Calculated properties

Mg3Zn2Se5 (C2/m); MACE-MPA-0 (machine-learned potential); wavenumber of the lowest-lying optical phonon at the Brillouin zone centre (negative if imaginary): 32.35 cm⁻¹
orthorhombic dibarium silicate; HSE06@PBE; calculated lowest direct bandgap: 6.606 eV
GeSn5N8 (Pm), +3% shear strain between [001] and [010]; PBE+D3(BJ); energy relative to the unstrained structure: -1.115 meV atom⁻¹; shearing stress: 0.915 GPa
Y-Mg compound YMg (Pm-3m), constrained to the YZn lattice; DFT-r2SCAN (remark: without LO-TO splitting); top zone-centre optical mode: 290 cm⁻¹
MgTe (P63mc); DFT-PBE; calculated lowest direct bandgap: 2.340 eV; vs lab value: MgTe (F-43m): band gap 3.5 eV (quoted in the Experimental column of Table 1)
NaBH4 (sodium tetrahydridoborate) (Cmcm); HSE06@PBE; calculated VBM–CBM gap: 7.85 eV
magnesium aluminum zirconium oxide MgAl2ZrO6 (Pmma), Pmma-type order, 33% pairs of dissimilar atoms; MACE-MPA-0 (machine-learned potential); E − E(Imm2 ordering): 29.98 meV atom⁻¹
CsCl-type ruthenium monoaluminide, +1.6% uniaxial deformation along [001]; DFT-PBE; calculated VBM–CBM gap: 0.00 eV; vs lab value: unstrained RuAl (Pm-3m): band gap 0 eV (metallic, no gap)
wurtzite lithium fluoride; GW (G0W0@PBEsol); calculated VBM–CBM gap: 12.04 eV; vs lab value: LiF (Fm-3m): band gap 13.6 eV (direct)
magnesium nickel gallium silicide Mg3NiGa9Si5 (P-62m); DFT-PBE; net spin moment: 0.00 μB per atom
zirconium titanium vanadium nitride ZrTi4V2N7 (R3m); PET-OMat-S (machine-learned potential); compression modulus: 272 GPa
Mo-Al compound MoAl2 (I41/amd); DFT-PBE; mean density of states in a window of roughly ±0.4 eV centred on EF: 0.786 states/eV per atom
Li6ZnS4 (P63mc); PET-OMAD-S (machine-learned potential); VRH shear modulus G: 12.90 GPa; polycrystalline Young's modulus (Hill): 34.91 GPa; elastic stiffness c11: 56.85 GPa; elastic stiffness c12: 42.06 GPa; elastic stiffness c13: 20.35 GPa; elastic stiffness c33: 77.30 GPa
Th2AsN2 (I4/mmm), under 2 GPa; DFT-PBEsol; calculated VBM–CBM gap: 0.00 eV
ilmenite-type magnesium metastannate (R-3); PET-OMat-S (machine-learned potential); cell volume per atom: 11.7 Å³ per atom
TiCu (R-3m); SevenNet-l3i5 (machine-learned potential); wavenumber of the lowest-lying optical phonon at the Brillouin zone centre (negative if imaginary): 108.9 cm⁻¹